r2SCAN meta-GGA run on LaNi2Ge (Pmma, orthorhombic) finished: cell volume per atom = 17.9 Å³ per atom
r²SCAN+rVV10 run on alpha-KrF2 (I4/mmm, tetragonal) finished: cell volume per atom = 17.6 Å³ per atom
r2SCAN meta-GGA run on Ca2Pt5InAl2 (P4/mbm, tetragonal) finished: cell volume per atom = 17.9 Å³ per atom
r2SCAN meta-GGA run on Ti6MnTe2 (P-62m, hexagonal) finished: cell volume per atom = 17.6 Å³ per atom
r²SCAN+rVV10 run on C10H4N2S2 (P-1) finished: cell volume per atom = 12.2 Å³ per atom; vs experiment: volume = 12.78 Å³/atom (173 K, diffraction)
r²SCAN+rVV10 run on C9H21Bi (Pc, monoclinic) finished: cell volume per atom = 8.6 Å³ per atom
r2SCAN meta-GGA run on BaIn6Ga2 (P4/mmm, tetragonal) finished: cell volume per atom = 26.3 Å³ per atom
r2SCAN meta-GGA run on Ca3Ga4Si2 (C2/m, monoclinic) finished: cell volume per atom = 21.9 Å³ per atom